With rVV10, we obtain for Nb2Se5 [Pmmn] (remark: without LO-TO splitting) a highest zone-center phonon frequency of 372 cm-1. With HSE06+D3, we obtain for β-InSe [P63/mmc] (-2% uniaxial strain along [0001]) (remark: without LO-TO splitting) a highest zone-center phonon frequency of 230 cm-1. Experimentally, unstrained InSe (P63/mmc) has a highest zone-centre phonon of 227 cm⁻¹ (micro-Raman at room temperature). Calculations on orthorhombic Sc<sub>2</sub>O<sub>2</sub>Se [Immm] with MACE-MPA-0 (machine-learned potential) (remark: without LO-TO splitting) yield a highest zone-center phonon frequency of 474 cm-1. Calculations on Ir2CdGa [Fm-3m] with DFT (LDA) (remark: without LO-TO splitting) yield a highest zone-center phonon frequency of 217 cm-1. With DFT-PBEsol, we obtain for tetragonal In<sub>4</sub>NPAs<sub>2</sub> [P-4m2] (remark: without LO-TO splitting) a highest zone-center phonon frequency of 379 cm-1. Calculations on tetragonal FeMnAl<sub>2</sub> [P4/mmm] with DFT-PBEsol (remark: without LO-TO splitting) yield a highest zone-center phonon frequency of 351 cm-1. Calculations on rhombohedral InAlS<sub>3</sub> [R3c] (+2% biaxial strain parallel to (0001)) with DFT-PBEsol (remark: without LO-TO splitting) yield a highest zone-center phonon frequency of 350 cm-1. With PET-OMat-S+D3(BJ) (machine-learned potential), we obtain for Na5AgAs2 [R-3m] (remark: without LO-TO splitting) a highest zone-center phonon frequency of 227 cm-1. With PET-OMat-S (machine-learned potential), we obtain for trigonal Sn<sub>6</sub>SSe<sub>4</sub>Te [P3m1] (remark: without LO-TO splitting) a highest zone-center phonon frequency of 198 cm-1. Calculations on AuAlSnSe4 [I-4] with PET-MAD-S 1.6 (machine-learned potential) (remark: without LO-TO splitting) yield a highest zone-center phonon frequency of 358 cm-1. Calculations on cubic SrZnYTaO<sub>6</sub> [F-43m] with DFT-PBEsol (remark: without LO-TO splitting) yield a highest zone-center phonon frequency of 879 cm-1. With DFT-PBEsol, we obtain for hexagonal RbAlAsH [P6<sub>3</sub>mc] (remark: without LO-TO splitting) a highest zone-center phonon frequency of 1643 cm-1. With DFT-r2SCAN, we obtain for monoclinic Hg<sub>2</sub>GaAlCl<sub>4</sub> [Cm] (remark: without LO-TO splitting) a highest zone-center phonon frequency of 498 cm-1. With PET-MAD-S 1.6+D3(BJ) (machine-learned potential), we obtain for orthorhombic carbon dioxide [Pbcn] (-1.5% biaxial strain parallel to (100)) (remark: without LO-TO splitting) a highest zone-center phonon frequency of 2323 cm-1. Experiment gives CO2 (alpha-CO2 (cubic), Pa-3) a highest zone-centre phonon of 2344 cm⁻¹ (film, 65 K, infrared transmission spectroscopy). With DFT-r2SCAN, we obtain for tetragonal Hf<sub>3</sub>Ta<sub>2</sub>C<sub>3</sub>N<sub>2</sub> [I4/mmm] (remark: without LO-TO splitting) a highest zone-center phonon frequency of 651 cm-1. With Stillinger-Weber (force field), we obtain for trigonal Cd<sub>3</sub>Zn<sub>3</sub>SeTe<sub>5</sub> [P3m1] (remark: without LO-TO splitting) a highest zone-center phonon frequency of 288 cm-1.